Formula & Symmetry & System & Theory & Remark & Result & lab value \\
\hline
VWCN & R3m & - & PET-OMAD-S (machine-learned potential) & - & G_VRH 146.2 GPa; VRH-averaged elastic modulus E 379.1 GPa; elastic stiffness c11 491.1 GPa; elastic stiffness c12 225.9 GPa; elastic stiffness c13 213.9 GPa; elastic stiffness c33 503.1 GPa & - \\
zinc-blende GaSb & F-43m & -4.5% biaxial strain in the (111) plane & hybrid DFT (HSE06) & - & calculated band gap 0.4 eV & unstrained GaSb (zincblende, F-43m): band gap 0.67 eV (300 K) \\
T′-phase lanthanum cuprate & - & - & optB88-vdW & doubtful & electronic density of states near the Fermi level (within about 0.2 eV) 0.167 states/eV per atom & - \\
ScPb2PSe6 & Fm-3m & on the lattice of ScPb2PS6 & DFT-PBEsol & - & mean nearest-neighbour distance 2.485 Å; average nearest-neighbor distance at the 2-coordinate Se site 2.339 Å & - \\
TiSiO4 (titanium orthosilicate) & Imm2 & at 7.5 GPa & hybrid DFT (HSE06) & - & calculated band gap 5.7 eV & - \\
NaCl-type yttrium monoselenide & - & -2% biaxial strain in the (001) plane & MACE-MPA-0 (machine-learned potential) & - & lowest ω_opt(Γ) (< 0 if imaginary) 164.4 1/cm & - \\
AuLi2AsTe4 & P-42m & - & DFT-PBEsol & - & lowest ω_opt(Γ) (< 0 if imaginary) 22.48 1/cm & - \\
CaPbZr2O6 & P4mm & - & SevenNet-0 (machine-learned potential) & without LO-TO splitting & maximum zone-center phonon frequency (no LO-TO splitting) 768 1/cm & - \\
YNbCoAu & Amm2 & -0.75% uniaxial strain along [001] & DFT (r2SCAN) & - & electronic density of states near the Fermi level (within about 0.2 eV) 0.467 states/eV per atom; average Fermi velocity 3.819 10⁵ m/s; strain energy Es 0.202 meV atom⁻¹; uniaxial stress (+ tensile, − compressive) -0.294 GPa & - \\
Pd2Ni2GeSi3 & Pm & -0.5% biaxial strain in the (001) plane & DFT-PBE & - & volume per atom 14 Å3/atom & - \\
ZnLi & Pm-3m & - & DFT-PBEsol & - & electronic density of states near the Fermi level (within about 0.2 eV) 0.308 states/eV per atom; average Fermi velocity 10.53 10⁵ m/s & - \\
wurtzite zinc telluride & P6_3mc & - & PET-OMat-S (machine-learned potential) & - & G_VRH 20.93 GPa; VRH-averaged elastic modulus E 53.61 GPa; elastic stiffness c11 70.78 GPa; elastic stiffness c12 31.19 GPa; elastic stiffness c13 19.00 GPa; elastic stiffness c33 86.40 GPa & ZnTe (F-43m): shear modulus 23.4 GPa, Young's modulus 61 GPa (literature aggregate value) \\